According to HISS, the (111) surface of Tl2ReCl6 (space group Fm-3m) (16.9 Å film) (remark: not the ground state) has a max. atomic spin moment ms of 2.180 μ_B. According to HSE, NaRuPb2O6(001) (space group P21/c) (film 4.0 angstroms in thickness) has a max. atomic spin moment ms of 0.503 μ_B. According to DFT-LDA, Ca2NiN2 (space group I4/mmm) has a max. atomic spin moment ms of 0.893 μ_B. According to r2SCAN+rVV10, NaFeS2O8 (space group C2/m) (remark: not the ground state) has a max. atomic spin moment ms of 4.089 μ_B. At the optPBE-vdW level, Cu2MnGeS4 (space group I-42m) shows a max. atomic spin moment ms of 4.147 μ_B. Measurements on Cu2MnGeS4 (Pmn21) find an ordered moment of 4.3 μB (for Mn, neutron diffraction). At the r²SCAN level, Ca3Mn2O7 (space group Cmc21) (remark: not the ground state) shows a max. atomic spin moment ms of 2.584 μ_B. According to DFT-LDA, a nanosheet of CrGaSe3 (space group Cmc21) (1-layer) has a max. atomic spin moment ms of 3.313 μ_B. According to GGA-PBEsol, Al substituting for Pb (site 2 of 3) in Pb3TiO5 (space group P21) (1 in 12) (remark: doubtful: the result may have an error that comes from the set-up or the analysis) has a max. atomic spin moment ms of 0.093 μ_B. At the r²SCAN level, the (10-10) surface of K2UF6 (space group P-62m) (11.3 Å film) shows a max. atomic spin moment ms of 1.663 μ_B. According to SOGGA, RbMnCl2Br (space group I4/mcm) has a max. atomic spin moment ms of 4.292 μ_B. At the r²SCAN level, a neutral copper vacancy (V_Cu) in Ag2CuPO4 (space group P1) (32-site supercell) shows a max. atomic spin moment ms of 0.295 μ_B. At the HSE12s level, Ba2CaFeO6(110) (space group Fm-3m) (film 11.5 angstroms in thickness) shows a max. atomic spin moment ms of 3.096 μ_B. According to r2SCAN+D3(BJ), aluminum replacing titanium (Al_Ti) in TiSnS4 (space group P-3m1) (with 12.5% aluminum) has a max. atomic spin moment ms of 0.102 μ_B. According to DFT-LDA, the (100) surface of UPd2Ge2 (space group I4/mmm) (4.1 Å film) (remark: not the ground state; doubtful: the result may have an error that comes from the set-up or the analysis) has a max. atomic spin moment ms of 2.216 μ_B. According to DFT-LDA, MnNiSe2O8 (space group P-3m1) (remark: not the ground state) has a max. atomic spin moment ms of 4.789 μ_B. According to HSE, NiCr2Te4 (space group I41/amd) (remark: doubtful) has a max. atomic spin moment ms of 3.209 μ_B. At the HISS level, a neutral nitrogen vacancy (V_N) (site 4 of 4) in Sn3Ge2SiN8 (space group R3m) (56-site supercell) shows a max. atomic spin moment ms of 0.105 μ_B. At the DFT-LDA level, a nanosheet of Mn2GeI6 (space group P-31m) (1-layer) (remark: not the ground state) shows a max. atomic spin moment ms of 4.290 μ_B. According to HLE16, copper niobate(100) (space group P-1) (film 3.6 angstroms in thickness) (remark: not the ground state) has a max. atomic spin moment ms of 0.478 μ_B. According to GGA-PBEsol, K2AuCoO4 (space group Pm) has a max. atomic spin moment ms of 1.464 μ_B. According to mTASK, protactinium tetrachloride(110) (space group I41/amd) (film 8.8 angstroms in thickness) has a max. atomic spin moment ms of 1.341 μ_B. According to HSE, K2NiF4-type Sr2VO4 has a max. atomic spin moment ms of 0.944 μ_B. At the r²SCAN level, TiMnO4 (space group P21/c) shows a max. atomic spin moment ms of 2.555 μ_B. At the r2SCAN-L level, HgMnO3 (space group R-3) shows a max. atomic spin moment ms of 2.642 μ_B. According to HSE, CoTeO3 (space group Pnma) (remark: not the ground state) has a max. atomic spin moment ms of 2.710 μ_B. At the r²SCAN level, HgCoC4N4S4 (space group C2) shows a max. atomic spin moment ms of 2.488 μ_B. At the HSE level, Co3Pd (space group P4/mmm) shows a max. atomic spin moment ms of 2.139 μ_B. At the GGA-PBEsol level, TiVO4(100) (space group Pmma) (film 3.8 angstroms in thickness) (remark: doubtful: the result may have an error that comes from the set-up or the analysis) shows a max. atomic spin moment ms of 0.487 μ_B. At the GGA-PBEsol level, phosphorus replacing oxygen (P_O) (3-fold site) in YSeO3F (space group P21/c) (1/12 substitution) (remark: doubtful: the result may have an error that comes from the set-up or the analysis) shows a max. atomic spin moment ms of 0.396 μ_B. According to r2SCAN+rVV10, Fr2MnCl4 (space group I4/mmm) has a max. atomic spin moment ms of 4.522 μ_B. At the GGA-PBEsol level, Ca2MnSnSe4 (space group P2/m) shows a max. atomic spin moment ms of 4.459 μ_B. According to HSE, iron replacing manganese (Fe_Mn) in MnCo3Se4 (space group P-43m) (1/4 substitution) has a max. atomic spin moment ms of 3.441 μ_B.